We ran GAM on AsBiLa₃Sb [C2/c] (under 2 GPa) and found that its volume is 34.1 Å³ per atom.
When La₂Rh₂Sb [Immm] is calculated with r²SCAN+SOC, the formation energy is -0.98 eV per atom.
When Hf₅Ni [P4/mmm] is calculated with PBEsol+DMFT, the largest lasting moment of a d shell in the paramagnet is 0.107 μB, the largest instantaneous moment of a d shell is 1.037 μB and the mass enhancement of the quasiparticles is 1.060.
We ran PET-MAD-S 1.6 (machine-learned potential) on IrLiSnZr [F-43m] and found that its bulk modulus is 131 GPa.
We ran optPBE-vdW on Cu₂Ga₂Se₅Zn [Cm] and found that its volume is 23.3 Å³ per atom.
We ran r²SCAN+D4 on HLiTe [Ama2] and found that its static dielectric constant is 5.4.
When YNbO₄ (yttrium niobate) [C2/m] is calculated with DFT (LDA), the calculated smallest direct gap is 3.840 eV. Experimentally, YNbO4 (C2/c) has a band gap of 4.4 eV (transmittance).
When HfN₄VZr₂ [I4/mmm] (same cell size and shape as HfZr₂NbN₄) is calculated with DFT (PBEsol), the net magnetic moment is 0.20 μB per atom.